Simulation summary

Within DFT (PBEsol), the (001) surface of NbSn (Cmcm) (11.1 Å film) is found to have a work function φ of 3.82 eV.
Pd₂P(111) surface (Fm-3m) (16.3 Å thick film) was studied in DFT (PBEsol), where its mean density of states in a window of roughly ±0.2 eV centred on EF equals 0.619 states/eV per atom.
Within DFT-LDA, C14 Laves phase BaMg₂ is found to have a mean density of states in a window of roughly ±0.4 eV centred on EF of 0.863 states/eV per atom.
A (010)-cut slab of scandium orthoaluminate (around 8 Å in thickness, indices relative to the ordered structure's axes, outermost Sc exchanged for In) was studied in r2SCAN meta-GGA, where its calculated band gap equals 1.98 eV.
Within r2SCAN+SOC, Sr₂Pt₄NiSi₃ (P-4m2) is found to have a mean density of states in a window of roughly ±0.4 eV centred on EF of 0.641 states/eV per atom.
A neutral Ca interstitial in Ca2ZrSnN4 (P2/m) (32-atom cell, from the pure elements) was studied in DFT-LDA (remark: doubtful: it includes the strain energy of another functional's geometry), where its formation energy E_f equals 4.97 eV.
Ca₂ZnO₃ (Cmc2₁) was studied in DFT (PBEsol) (remark: without LO-TO splitting), where its ω_max(Γ) equals 534 1/cm.
A neutral selenium vacancy (site 1 of 2) in Zn₄SSe₂Te (I-4) (32-atom supercell, referenced to the pure elements) was studied in PET-OMat-S+D3(BJ) (machine-learned potential), where its formation energy E_f equals 3.64 eV.
The (11-20) surface of ScInS2 (R-3m) (5.5 Å film) was studied in r2SCAN meta-GGA, where its calculated direct band gap equals 1.052 eV.
Cr₂CoGaO₆ (R3) was studied in r2SCAN meta-GGA (remark: doubtful: the moment doesn't fit the electron count, so bands are partly filled on this k-mesh), where its calculated largest eigenvalue gap in the neighborhood of the Fermi level equals 1.332 eV and its calculated highest occupied to lowest unoccupied eigenvalue gap equals 0.000 eV.
Within r2SCAN meta-GGA, Pb substituting for In (12-fold site) in Ca3In4Ge2 (P31m) (1 in 12) is found to have a lattice parameter a of 7.657 Å, a c-axis lattice parameter of 4.546 Å, an average bond length at the dopant site (12 nearest neighbors) of 3.348 Å and a ΔV/V (per-atom volumes) of 1.150 %.
Within HSE06 hybrid DFT, VRuNiGa (I-4m2) is found to have a calculated band gap of 0.00 eV.
Within PBEsol+DMFT, rock-salt vanadium(III) nitride is found to have a largest lasting magnetic moment of any d shell in the paramagnetic regime of 0.415 Bohr magnetons, a largest instantaneous d-electron local moment of 1.774 Bohr magnetons and a mass enhancement factor of 1.572.
Within CHGNet 0.3.0 (machine-learned potential), MgPd₂Ga(110) surface (Fm-3m) (4.4 Å thick film) is found to have a surface formation energy of 0.43 J m-2.
Within optB86b-vdW, a tin-for-aluminum substitution in Pt₂Al (Pnma) (substitution level 1/8) is found to have a mean density of states in a window of roughly ±0.4 eV centred on EF of 0.355 states/eV per atom.
An aluminum-for-indium substitution (site 1 of 2) in CsInBr₃ (R-3) (substitution level 1/6) was studied in r2SCAN meta-GGA, where its lattice parameter a equals 8.134 Å, its c-axis lattice parameter equals 19.58 Å, its average bond length at the dopant site (6 nearest neighbors) equals 2.526 Å and its ΔV/V (per-atom volumes) equals -2.121 %.
Within HSE06 hybrid DFT, a tin-for-cobalt substitution in Co₃CuS₈ (R-3) (substitution level 1/6) is found to have a total spin magnetic moment of the cell of 5 Bohr magnetons and a highest spin moment of any atom of 1.534 Bohr magnetons.
Within r2SCAN meta-GGA, a neutral potassium vacancy (site 2 of 2) in K₃TiNb₂O₉ (P-3m1) (30-atom supercell, referenced to the pure elements) is found to have a formation energy E_f of 5.08 eV.
ZnInGeN₃ (P2₁) was studied in r2SCAN meta-GGA, where its lattice parameter a equals 5.725 Å, its lattice parameter b equals 5.317 Å and its c-axis lattice parameter equals 5.733 Å.
PtAg₂ (P2/m) was studied in r2SCAN+SOC, where its volume per atom equals 16.4 Å³/atom.
Within r2SCAN meta-GGA, a neutral iodine vacancy (site 1 of 4) in Rb₂FeI₄ (P2₁) (cell size N_atoms = 28) is found to have a total spin magnetic moment of the cell of 15 Bohr magnetons and a highest spin moment of any atom of 3.438 Bohr magnetons.
Within SevenNet-0 (machine-learned potential), La₃Rh₂In₃ (P-62m) is found to have a Voigt–Reuss–Hill shear modulus of 15.89 GPa, a Young's modulus E in the Hill approximation of 44.07 GPa, a second-order elastic constant C11 of 93.49 GPa, a second-order elastic constant C12 of 61.42 GPa, a second-order elastic constant C13 of 54.04 GPa and a second-order elastic constant C33 of 71.15 GPa.
Within HSE06 hybrid DFT, Pr2Fe2O3Se2 (I4/mmm) is found to have a highest spin moment of any atom of 3.289 Bohr magnetons.
Within r2SCAN meta-GGA, an arsenic-for-sulfur substitution (next to 4 Cd) in Cd₃ZnS₂Te₂ (Pm) (substitution level 1/8) is found to have a lattice parameter a of 6.147 Å, a lattice parameter b of 4.312 Å, a c-axis lattice parameter of 8.605 Å, an average bond length at the dopant site (4 nearest neighbors) of 2.577 Å and a ΔV/V (per-atom volumes) of 0.603 %.
Within PET-OMat-S (machine-learned potential), MnGaSi (I4/mmm) is found to have a Voigt–Reuss–Hill shear modulus of 70.25 GPa, a Young's modulus E in the Hill approximation of 178.3 GPa, a second-order elastic constant C11 of 202.8 GPa, a second-order elastic constant C12 of 112.5 GPa, a second-order elastic constant C13 of 75.04 GPa and a second-order elastic constant C33 of 228.0 GPa.
Within HSE03, a neutral Se vacancy (site 2 of 3) in TaWSe3Te (Imm2) (24-atom cell) is found to have a mean density of states in a window of roughly ±0.4 eV centred on EF of 0.378 states/eV per atom.
Within HSE06 hybrid DFT, Ti₂Nb₂GaC₃ (P6₃/mmc) is found to have a formation energy from the elements of -0.84 eV per atom.
Within HSE06 hybrid DFT, Ga substituting for In in InTaO4 (Pnc2) (1 in 4) is found to have a lattice parameter a of 5.165 Å, a lattice parameter b of 4.748 Å, a c-axis lattice parameter of 5.721 Å, an average bond length at the dopant site (6 nearest neighbors) of 2.025 Å and a ΔV/V (per-atom volumes) of -3.142 %.
The (110) surface of CrMnAl2 (P4mm) (6.1 Å film) was studied in HSEsol, where its calculated band gap equals 0.00 eV.
A chromium-for-tin substitution in ilmenite-type zinc tin trioxide (R-3) (substitution level 1/8) was studied in r2SCAN0, where its calculated largest eigenvalue gap in the neighborhood of the Fermi level equals 3.688 eV, its calculated highest occupied to lowest unoccupied eigenvalue gap equals 3.688 eV, its total spin magnetic moment of the cell equals 2 Bohr magnetons and its highest spin moment of any atom equals 1.812 Bohr magnetons. Experiment gives undoped ZnSnO3 (R-3) an optical gap of 3.7 eV (at an unstated temperature, by optical absorption).
An iron-for-cobalt substitution in TaRuCoAl (F-43m) (substitution level 1/8) was studied in PET-OMat-S (machine-learned potential), where its ΔE_sub equals -0.13 eV.
A neutral Mn vacancy (site 3 of 4) in Mn7InN2 (P4/mmm) (40-atom cell, from the pure elements) was studied in r2SCAN meta-GGA, where its formation energy E_f equals 1.50 eV.